- BaFeSi4O10 [P4/ncc]: r²SCAN+rVV10 isotropic shear modulus 27.7 GPa, effective isotropic Young modulus Y 75.6 GPa, isotropic Poisson's ratio 0.364, elastic stiffness constant C11 159 GPa, elastic stiffness constant C12 106 GPa, elastic stiffness constant C13 64.3 GPa
- cubic BaB6 [Pm-3m], single point on the HSE06 geometry: r²SCAN with spin-orbit coupling theoretical E_gap 0.00 eV
- gamma-AgI: hybrid DFT (HSE06) ε_inf 4.27; vs measured: electronic permittivity = 4.72 (zinc blende)
- tetragonal MoVO5 [P4/n]: HSE06+D3 (remark: D3 may have made this false; in its own antiferromagnetic order) net magnetization 0.00 μ_B/atom
- NbFeSb [F-43m]: r²SCAN+D4 formation energy per atom -0.27 eV atom⁻¹
- monoclinic Cu2PbO2 [C2/c]: PBE0 theoretical minimum direct band gap 2.61 eV; vs measured: band gap = 1.7 eV (powder, optical measurement)
- AlTi2C MAX phase [P6_3/mmc]: HSEsol elastic stiffness constant C33 314 GPa, elastic stiffness constant C44 129 GPa, elastic stiffness constant C66 142 GPa
- cubic GaVNi2 [Fm-3m]: DFT (r2SCAN) volume per atom 11.9 Å3/atom; vs measured: volume = 12.23 Å³/atom (diffraction)
- orthorhombic Fe7C3 [Pnma]: hybrid DFT (HSE06) (remark: it relaxed far from the starting structure) spin contribution to the Fe magnetic moment 2.95 μB
- NaCl-type KBr: RPBE ε_inf 2.34; vs measured: electronic permittivity = 2.39 (rock salt)
- L12 Pt3Cr [Pm-3m]: DFT (PBE) formation energy per atom -0.25 eV atom⁻¹
- L12 Pd3Fe: OFR2 formation energy per atom -0.10 eV atom⁻¹; vs measured: formation enthalpy = -63.99 kJ/mol, or -0.1658 eV/atom (high-temperature direct synthesis calorimetry)
- K2ReH9 [P-62m], on the r2SCAN structure: G₀W₀@HSE06 theoretical minimum direct band gap 8.26 eV
- fergusonite NbLaO4: revPBE ε_s 18.7; vs measured: static permittivity = 20 (ceramic, microwave frequency)
- orthorhombic GaYBa2Te5 [Cmc2_1]: PBE+D3 volume per atom 34.4 Å3/atom; vs measured: volume = 34.73 Å³/atom (153 K, diffraction)
- gahnite (Al2ZnO4), at the r2SCAN geometry: evGW0 theoretical E_gap 7.60 eV
- defect chalcopyrite In2HgSe4, r2SCAN+rVV10 optimized structure: HSE06 with spin-orbit coupling theoretical E_gap 1.30 eV; vs measured: band gap = 1.58 eV (experimental column of Table 2)
- wurtzite ZnS [P63mc]: r²SCAN+D4 formation energy per atom -0.99 eV atom⁻¹; vs measured: ZnS (phase not stated): formation enthalpy = -205.3 kJ/mol (298 K)
- ScOs2 [P63/mmc]: DFT (PBEsol) formation energy per atom -0.35 eV atom⁻¹
- Ba2YCu3O7 [Pmmm]: revPBE+D3 a-axis lattice constant 3.806 Å, lattice parameter b 3.903 Å, unit cell dimension c 11.611 Å; vs measured: a = 3.812, b = 3.881, c = 11.63 Å (diffraction, on the paper's own axes)
- chalcopyrite CdGeAs2: PBE0 a-axis lattice constant 5.978 Å, unit cell dimension c 11.306 Å; vs measured: a = 5.943 Å
- defect stannite In2HgTe4, r2SCAN+rVV10 optimized structure: r²SCAN0 theoretical E_gap 2.01 eV; vs measured: band gap = 0.9 eV (defect stannite, single crystal, 300 K, direct, E perpendicular to c, electroreflectance)
- sinoite (Si2ON2): DFT (PBE) formation energy per atom -1.61 eV atom⁻¹; vs measured: formation enthalpy = -925 kJ/mol (sinoite, 298.15 K)
- α-PbCsCl3: r²SCAN+D4 a-axis lattice constant 5.654 Å; vs measured: a = 5.605 Å (cubic)